Computed values

monoclinic Ni₇Pt₅ (#3) by EV93 => net spin moment 0.55 μB per atom
trigonal AlFe₂ (#164) by r2SCAN meta-GGA => net spin moment 1.60 μB per atom
Ca2MnO3 (Immm), +3.6% uniaxial strain along [010] by WC => net spin moment 0.00 μB per atom
cubic InCuMn₂ (#216) by DFT-LDA => net spin moment 0.07 μB per atom
monoclinic sodium manganese(III) oxide (NaMnO₂) (#13) by GAM => net spin moment 0.00 μB per atom
trigonal CdMnPbF₆ (#149) by BEEF-vdW => net spin moment 0.56 μB per atom
Sr3MnFeO7 (Cmmm) by r2SCAN+rVV10 => net spin moment 0.58 μB per atom
hexagonal plutonium antimonide (PuSb) (#194) by PBEsol+SOC => net spin moment 2.36 μB per atom [observed: PuSb (Fm-3m): net moment 0.335 μB/atom (by magnetisation measurements)]
hexagonal cesium trichlorocobaltate(II) (CsCoCl₃) (#194), +1.5% biaxial strain in the (0001) plane by DFT (PBEsol) => net spin moment 0.60 μB per atom
rhombohedral Co₃FeSc₂ (#166), -1.6% biaxial strain in the (0001) plane by r2SCAN meta-GGA => net spin moment 0.85 μB per atom
rhombohedral Cu₂Ni₃ (#166) by HISS => net spin moment 0.49 μB per atom
tetragonal Al₃Rh₃Co₂ (#123) by HSE06 hybrid DFT => net spin moment 0.53 μB per atom
orthorhombic Co₅Ru₃ (#25) by r2SCAN meta-GGA => net spin moment 0.95 μB per atom
cubic GaFeRuCr (#216), on the lattice of CrRuFeAl by WC => net spin moment 0.26 μB per atom
monoclinic chromium(II) pyrophosphate (Cr₂P₂O₇) (#14) by r2SCAN meta-GGA => net spin moment 0.73 μB per atom
orthorhombic VCa₂O₄ (#55), spins ferromagnetic by sX-LDA => net spin moment 0.14 μB per atom
rhombohedral SnCrMn₂S₆ (#146) by r2SCAN+rVV10 => net spin moment 1.20 μB per atom
rhombohedral RuLaBa₂O₆ (#148), +1.6% uniaxial strain along [1-100] by TASK => net spin moment 0.30 μB per atom
CoN2 (Pnnm) by r2SCAN meta-GGA => net spin moment 0.19 μB per atom
trigonal WMnPbO₆ (#149), spins up-down-up-down by LDA+U => net spin moment 0.00 μB per atom
tetragonal Ni₅Pd₂Fe (#139), at 3 GPa by AM05 => net spin moment 0.81 μB per atom
MnPdNi4 (F-43m), spins up-up-down-down by BEEF-vdW => net spin moment 0.00 μB per atom
rhombohedral AlSmH₆ (#166) by r2SCAN meta-GGA => net spin moment 0.62 μB per atom
tetragonal Mg₃Au₄Mn (#139) by r2SCAN meta-GGA => net spin moment 0.54 μB per atom
tetragonal Pb₅CoGd (#123), +2% biaxial strain in the (001) plane by DFT (PBEsol) => net spin moment 1.11 μB per atom
tetragonal Pt₆CrV (#123), +1.5% biaxial strain in the (001) plane, other dimensions held by DFT-LDA => net spin moment 0.48 μB per atom
tetragonal cesium tetrabromomanganate (Cs₂MnBr₄) (#139) by r2SCAN meta-GGA (remark: not the ground state) => net spin moment 0.71 μB per atom
tetragonal In₅Fe₂Zr (#139) by r2SCAN meta-GGA => net spin moment 0.62 μB per atom
full-Heusler GaCo₂Fe, +1.6% biaxial strain in the (001) plane by DFT (PBEsol) => net spin moment 1.25 μB per atom [observed: unstrained GaCo2Fe (Fm-3m): saturation moment per atom 1.292 μB]
monoclinic NiCo₂SrF₈ (#10) by r2SCAN meta-GGA (remark: not the ground state) => net spin moment 0.67 μB per atom
CuV2O6 (P-1), -1.6% biaxial strain in the (001) plane by PBEsol+U => net spin moment 0.11 μB per atom
monoclinic SnV₃O₈ (#3), +1.5% biaxial strain in the (100) plane by MGGAC => net spin moment 0.25 μB per atom